DFT results

Within vdW-DF3-opt2, B1 RbBr is found to have a formation enthalpy of -1.80 eV atom⁻¹. Experiment gives RbBr (Fm-3m) a formation enthalpy of -394.6 kJ/mol (cubic, 298 K).
Within revTPSS, ilmenite-type NiTiO3 is found to have a formation enthalpy of -2.13 eV atom⁻¹. In the lab, it shows a formation enthalpy of -1202 kJ/mol (298 K, Kubaschewski's thermochemical tables).
Within rVV10, cubic BAs (space group F-43m) is found to have a formation enthalpy of 0.02 eV atom⁻¹.
Within PBE+U, zircon-type TbVO4 is found to have a formation enthalpy of -3.19 eV atom⁻¹.
zinc-blende SiC was studied in PBE, where its formation enthalpy equals -0.20 eV atom⁻¹. Experimentally, it has a formation enthalpy of -65.3 kJ/mol (cubic, beta, 298.15 K).
AlVTe2O8 (space group P21/c) was studied in r²SCAN+rVV10, where its formation enthalpy equals -2.02 eV atom⁻¹.
Within BLYP, rock-salt CaTe is found to have a formation enthalpy of -1.76 eV atom⁻¹. Experimentally, CaTe (Fm-3m) has a formation enthalpy of -263.6 kJ/mol (B1, 298.15 K).
ZnB12O14(OH)10 (space group P21/c) was studied in PBE, where its formation enthalpy equals -1.94 eV atom⁻¹.
wurtzite-derived BeSiN2 was studied in PBEsol, where its formation enthalpy equals -1.34 eV atom⁻¹.
Be2SiO4 (space group R-3) was studied in vdW-DF-cx, where its formation enthalpy equals -2.87 eV atom⁻¹. Experimentally, it has a formation enthalpy of -2144.3 kJ/mol, or -3.1749 eV/atom (298 K).
double perovskite Ca3WO6 was studied in PBE0, where its formation enthalpy equals -2.87 eV atom⁻¹. In experiments on it, the formation enthalpy is -2930 kJ/mol (298 K, thermochemical tables).
Within HSEsol, Cs2In2(Te4O10)(TeO3)2 (space group P-1) is found to have a formation enthalpy of -1.31 eV atom⁻¹.
Within r²SCANh, YbAs (space group Fm-3m) is found to have a formation enthalpy of -1.28 eV atom⁻¹. When it is measured, the formation enthalpy is -61.8 kcal/mol (NaCl structure).
Within r²SCANh, MoSi2-type Hf2Cu (space group I4/mmm) is found to have a formation enthalpy of -0.15 eV atom⁻¹.
YVO4 (space group I41/amd) was studied in HSE06+D3, where its formation enthalpy equals -3.15 eV atom⁻¹.
Within PBE, Tl4PbTe3 (space group I4/mcm) is found to have a formation enthalpy of -0.33 eV atom⁻¹.